Simulation summary

[r2SCAN] La2Pd3Ag6 (P-62m): 400–700 nm absorption cross section per volume of a sphere in water in the small-particle limit = 21 μm²/μm³, 700–1350 nm absorption cross section per volume of a sphere in water in the small-particle limit = 6.4 μm²/μm³
[r2SCAN] FePd6In (P4/mmm): mean interband ε″ (800–2500 nm) = 46
[r2SCAN+U] Ca3Cu2Ni(PO4)4 (P2_1): volume per atom = 12.3 Å³/atom
[r2SCAN] μ-Mo6Co7: calculated band gap = 0.00 eV
[r2SCAN] ScZrMnNi3 (R3m): N_3d(E_F) of Sc in states/(eV·Sc atom) = 0.73, N_4d(E_F) of Zr in states/(eV·Zr atom) = 0.99, N_3d(E_F) of Mn in states/(eV·Mn atom) = 0.52, N_3d(E_F) of Ni in states/(eV·Ni atom) = 0.41
[r2SCAN] Y5ScAu6 (Immm): Y 4d orbital occupancy per atom = 2.2, band center ε_4d − E_F of occupied Y states = -2.62 eV, Sc 3d orbital occupancy per atom = 1.8, band center ε_3d − E_F of occupied Sc states = -2.31 eV, Au 5d orbital occupancy per atom = 9.6, band center ε_5d − E_F of occupied Au states = -5.06 eV
[r2SCAN] Tl2MnScO6 (P1): magnetic moment per atom = 0.00 μB/atom
[r2SCAN] BaIrIn6 (P4/mmm): unscreened intraband plasma energy = 4.66 eV, minimum principal-axis bare plasma energy ħω_p,min = 3.68 eV, lowest plasmon frequency = 11.22 eV, plasmonic figure of merit −ε′/ε″ at 633 nm = 0.03, solar absorptivity of the opaque material = 39 %, daylight transmittance of a 10 nm film = 23 %
[r2SCAN] Sc2NiAs2 (P6_3/mmc): V_zz at the Sc nucleus = -0.10 ×10²¹ V/m², quadrupole asymmetry parameter for scandium = 0.00, Sc quadrupolar coupling constant C_Q (absolute value) = 0.512 MHz, maximum scandium nuclear quadrupole resonance (NQR) frequency = 0.110 MHz, V_zz at the Ni nucleus = 1.62 ×10²¹ V/m², quadrupole asymmetry parameter for nickel = 0.00
[r2SCAN+rVV10 shifted to the HSE06 gap] tetragonal thallium indium ditelluride (I4/mcm): refractive index in the long-wavelength limit = 3.36, ε_inf = 11.3, real refractive index (589 nm) = 4.17, long-wavelength Δn = 0.147, Δn(589 nm) = 0.393, direct-transition absorption onset at α = 1 × 10⁴ cm⁻¹ = 1.55 eV
[r2SCAN] PbP2O6 (P2_1/c): electron mass parallel to the b-axis = 0.82 m_e, electron effective mass perpendicular to the bc plane = 1.0 m_e, electron effective mass along the c axis = 1.5 m_e
[r2SCAN] BaSc2Sn2O (P4/mmm): 400–700 nm absorption cross section per volume of a sphere in water in the small-particle limit = 16 μm²/μm³, 700–1350 nm absorption cross section per volume of a sphere in water in the small-particle limit = 6.5 μm²/μm³
[r2SCAN] green phase BaSm2CuO5: volume per atom = 14.4 Å³/atom; vs measured: volume = 14.42 Å³/atom (diffraction)
[r2SCAN+U] FrScCr2O8 (P-3): hull distance = 0.0 meV/atom, theoretical density = 3.72 g/cm³, ΔH_f (incl. SOC) = -2.302 eV/atom
[r2SCAN+SOC] beta-NaFeO2-type magnesium silicon nitride: electronic band gap at the r2SCAN+SOC level = 4.76 eV; vs measured: band gap = 5.6 eV (wurtzite-type superstructure, orthorhombic, powder, X-ray absorption and emission spectroscopy)
[r2SCAN shifted to the HSE06 gap] Na5CmO4 (Immm): refractive index in the long-wavelength limit = 1.78, ε_inf = 3.17, real refractive index (589 nm) = 1.84, long-wavelength Δn = 0.068, Δn(589 nm) = 0.086, direct-transition absorption onset at α = 1 × 10⁴ cm⁻¹ = 2.86 eV